{"compound": "tetragonal calcium indium zinc silicide (CaInZnSi2)", "space_group": "I-4m2", "method": "HISS", "calculated band gap [eV]": 0.00}
{"compound": "1T-PdSe2", "system": "under uniaxial strain of +2% in the [1-100] direction, other dimensions fixed", "method": "PBEsol", "calculated band gap [eV]": 0.00, "lab value": "unstrained PdSe2 (layered pentagonal, Pbca): band gap 0.5 eV (optical transmission and reflection)"}
{"compound": "tetragonal Yb4Sb2O", "space_group": "I4/mmm", "system": "constrained to the Yb4As2O lattice", "method": "r²SCAN", "photon energy at which the absorption coefficient reaches 10 μm⁻¹ [eV]": 1.832, "reflectivity at 589 nm [%]": 32.76, "real part of the complex refractive index at 589 nm": 3.470, "optical constant k at λ = 589 nm": 0.813, "real part of the complex refractive index at 193 nm": 1.839, "optical constant k at λ = 193 nm": 1.757}
{"compound": "c-Zr3N4", "method": "r²SCAN", "cell parameter a [Å]": 6.776, "crystallographic density Dx [g cm⁻³]": 7.039, "average nearest-neighbor distance [Å]": 2.219, "shortest interatomic distance involving Zr [Å]": 2.219, "lab value": "a = 6.74 Å (powder), density 7.15 g/cm³ (cubic (c-Zr3N4))"}
{"compound": "orthorhombic intermetallic AuPd3", "space_group": "Cmmm", "system": "at a pressure of 1.5 GPa", "method": "PBEsol", "average DOS within approximately ±0.2 eV of the Fermi level [states/eV per atom]": 1.480, "average Fermi velocity [10⁵ m/s]": 2.783}
{"compound": "KLuTe2", "space_group": "P63/mmc", "method": "MACE-MPA-0 (machine-learned potential)", "G_Hill [GPa]": 15.22, "Hill-averaged Young's modulus [GPa]": 38.18, "c11 [GPa]": 50.24, "c12 [GPa]": 15.61, "c13 [GPa]": 14.71, "c33 [GPa]": 43.06}
{"compound": "hexagonal intermetallic PuGa2", "space_group": "P6/mmm", "system": "+1.5% (11-20) biaxial strain", "method": "PBEsol", "strain perpendicular to the (11-20) plane [%]": -1.061}
{"compound": "rhombohedral barium palladium oxide (Ba6Pd5O15)", "space_group": "R32", "method": "r²SCAN", "crystallographic density Dx [g cm⁻³]": 6.651, "average nearest-neighbor distance [Å]": 2.150, "cell parameter a [Å]": 9.973, "c [Å]": 13.88, "mean Pd-site bond distance (CN = 6) [Å]": 2.082}